- tetragonal Sr2ZrNbO6 (space group P4/mmm, no. 123): DFT-PBEsol formation enthalpy -3.1 eV/atom
- monoclinic Si7Ge4Sn3 (space group Cm, no. 8): DFT-PBE length of lattice vector a 17.90 Å, lattice constant b 4.094 Å, unit-cell edge length c 10.04 Å, volumetric mass density 4.116 g/cc, mean nearest-neighbour (NN) spacing 2.449 Å, conventional-cell β 112.3 °
- cubic Cs2LiLuCl6 (space group Fm-3m, no. 225): HSE03 calculated E_gap 6.5 eV
- orthorhombic SiO2 (space group Pna2_1, no. 33), [001] axis strained uniaxially by +1.5%: non-SCC DFTB (tight binding) E_strained − E_unstrained 0.661 meV per atom, uniaxial stress (tension positive) 1.044 GPa
- trigonal SrSnCO (space group P3m1, no. 156): MACE-MPA-0 (machine-learned potential) softest optical mode frequency at q = 0 (negative if unstable) 75.34 cm^-1
- trigonal LaYS3 (space group P3m1, no. 156): HSE06@PBE calculated E_gap 3.1 eV; vs experiment: LaYS3 (P21/m): band gap 2.0 eV (at an unstated temperature)
- rhombohedral Ba4TlCdSn2 (space group R-3m, no. 166): DFT-r2SCAN N(E) within ~0.2 eV of EF 0.692 states/eV per atom
- tetragonal CoRuAl2 (space group P4/mmm, no. 123), at 6 GPa: PET-OMat-S (machine-learned potential) average volume per atom 12 Å^3/atom
- body-centered cubic La, at 4 GPa: DFT-r2SCAN calculated E_gap 0.0 eV; vs experiment: La (γ, Im-3m) at ambient pressure: band gap 0 eV (metallic, no gap)
- monoclinic ordered Hf0.5Ti0.5VO4 (space group P2, no. 3), at 3 GPa: DFT-PBEsol calculated E_gap 0.0 eV
- monoclinic Zr4Cr3N7 (space group C2/m, no. 12), -3% axial strain along [100] at fixed cross-section: DFT-PBEsol net magnetic moment μ 0.5 Bohr magnetons per atom
- Ge2BiIn3Te8 (space group Pm): PET-OMAD-S (machine-learned potential) (remark: doubtful: it relaxed to a cell whose proportions differ from the given one's by over 8%) average volume per atom 29 Å^3/atom
- AlSb, under biaxial strain of +4.5% in the (111) plane, other dimensions fixed: DFT-PBE E_strained − E_unstrained 42.01 meV per atom, average in-plane stress (σxx + σyy)/2 (tensile > 0) 4.428 GPa
- Sr2HfSnO6 (space group I4/m): RPBE formation enthalpy -2.8 eV/atom
- Pt5Ni3Ge2Si6 (space group Pm): DFT-r2SCAN average volume per atom 14 Å^3/atom
- GeSSe (space group P3m1): DFT (LDA) bulk elastic modulus 41 GPa